La2Ru in Pnma | r2SCAN | volume per atom 27.9 A^3/atom
beta-ZrNBr | r²SCAN+rVV10 | volume per atom 18.7 A^3/atom [experimental value: ZrNBr (Pmmn): volume 21.37 Å³/atom (diffraction)]
Y$_2$O$_4$ in #12 | PBEsol | volume per atom 12.6 A^3/atom [experimental value: Y2O4 (P21/c): volume 17.16 Å³/atom (diffraction)]
CuAsTe in Pbcn | r2SCAN | volume per atom 24.8 A^3/atom
Rb2Sb2Te5 in P-1 | r²SCAN+rVV10 | volume per atom 39.8 A^3/atom
rock-salt BiLa | r²SCAN+rVV10 | volume per atom 36.4 A^3/atom
CuBeGaSe3 in Cm | r²SCAN+rVV10 | volume per atom 19.9 A^3/atom
manganese selenide (Mn$_2$Se$_3$) in #12 | r²SCAN+rVV10 | volume per atom 21.1 A^3/atom
nickel vanadium oxide (NiVO$_4$) in #12 | r²SCAN+U | volume per atom 11.1 A^3/atom
V6GeP in Pm-3 | r2SCAN | volume per atom 12.7 A^3/atom
chalcopyrite SnBeP$_2$ | r²SCAN+rVV10 | volume per atom 19.7 A^3/atom
normal spinel Fe$_2$ZnO$_4$ | r2SCAN | volume per atom 10.7 A^3/atom [experimental value: volume 10.74 Å³/atom (diffraction)]
lithium palladium hydride (Li$_3$Pd$_2$H$_4$) in #12 | r2SCAN | volume per atom 9.3 A^3/atom
AgGeF$_6$ in #2 | r²SCAN+rVV10 | volume per atom 12.4 A^3/atom
yttrium aluminum oxide (Y$_4$Al$_2$O$_9$) in #14 | r2SCAN | volume per atom 13.6 A^3/atom [experimental value: volume 13.60 Å³/atom (293 K, diffraction)]
VFeCoGe in F-43m | r2SCAN | volume per atom 11.7 A^3/atom
antiperovskite BiCa$_3$N | r2SCAN | volume per atom 23.3 A^3/atom [experimental value: volume 23.36 Å³/atom (diffraction)]
Sr12Zn2Co6O25 in C2/m | r²SCAN+U | volume per atom 13.3 A^3/atom
AlB2-type YB$_2$ in #191 | PBEsol | volume per atom 11.8 A^3/atom [experimental value: volume 12.12 Å³/atom (diffraction)]
Ag$_2$BaSiS$_4$ in #23 | r2SCAN | volume per atom 23.2 A^3/atom
CoPTe in #61 | r2SCAN | volume per atom 16.8 A^3/atom
Zn2GeS4 in I-42m | HSE06 | volume per atom 21.7 A^3/atom
Sc$_2$SiTe in #166 | r2SCAN | volume per atom 23.2 A^3/atom
sodium strontium aluminum phosphide (NaSr$_2$AlP$_3$) in #12 | r2SCAN | volume per atom 24.0 A^3/atom